First-principles data

formula	space group	case	method	remark	result	expt.
Ca2MgRh3	P63/mmc	(10-10) surface, 9.5 Å film	DFT (r2SCAN)	-	work function 2.96 eV	-
ScRhNi4	F-43m	V_Rh^0, 24-atom supercell	DFT (r2SCAN)	-	mean outward shift of the defect site's first shell of neighbours 0.027 Å; largest shift of a host atom 0.065 Å	-
(001)-oriented U2RhC2 surface	I4/mmm	6.2 Å thick film	PBEsol+SOC	-	work function 3.21 eV	-
VMoO5	P4/n	-	HISS	-	calculated gap between filled and empty levels 3.655 eV; largest spin moment on one atom 0.786 μB	ordered moment = 0.41 μB (for V, 2 K, neutron powder diffraction)
V3Ag2	I4/mmm	-	MACE-MPA-0 (machine-learned potential)	doubtful: it relaxed to a cell whose proportions differ from the given one's by over 8%	shear modulus (Hill average) 29.48 GPa; Young's modulus (Hill average) 81.10 GPa; elastic constant C11 159.5 GPa; elastic constant C12 87.72 GPa; elastic constant C13 100.8 GPa; elastic constant C33 106.9 GPa	-
FePt2Ni	P4mm	-	PBEsol+DMFT	-	largest lasting moment of a d shell in the paramagnet 2.487 μB; largest instantaneous moment of a d shell 2.743 μB	-
α-Si3N4	-	-	hybrid DFT (HSE06)	-	calculated widest gap near the Fermi level 6.162 eV; calculated gap between filled and empty levels 6.162 eV	optical gap = 5.6 eV (powder, diffuse reflectance edge)
Mg6Bi2N	Fm-3m	-	TPSS	-	density of states within about 0.4 eV of the Fermi level 0.348 states/eV per atom	-